Calculated properties

Calculations on rock-salt tantalum monocarbide (-0.8% biaxial strain in the (001) plane) with MACE-MPA-0 (machine-learned potential) yield a lowest optical phonon frequency at Γ (imaginary shown as negative) of 444.8 cm^-1.
With TM, we obtain for MoPt₂ [No. 71] (at 8 GPa) an average volume per atom of 15 Å³/atom. Experiment gives MoPt2 (Immm) at ambient pressure a volume of 14.77 Å³/atom (diffraction).
With PBEsol, we obtain for In₃VO₇ [No. 160] an average volume per atom of 15 Å³/atom.
With TPSSh, we obtain for NaLa₂TlSe₃S [No. 1] a calculated VBM–CBM gap of 2.1 eV.
Calculations on K₂Pd [No. 191] with WC yield an electronic DOS in a window of about ±0.2 eV centered on the Fermi energy of 0.315 states/eV per atom and a ⟨v_F⟩ of 6.999 10⁵ m/s.
With rVV10, we obtain for C₂₂H₁₀Cl₄N₂ [No. 2] (at 1 GPa) a calculated direct band gap of 1.273 eV.
With HSE06, we obtain for Na₂HgMnCl₆ [No. 146] a total magnetic moment per atom of 0.5 μB/atom.
With LDA, we obtain for BaTiRuO6 [P-31m] (at 3 GPa) an electronic DOS in a window of about ±0.4 eV centered on the Fermi energy of 0.740 states/eV per atom.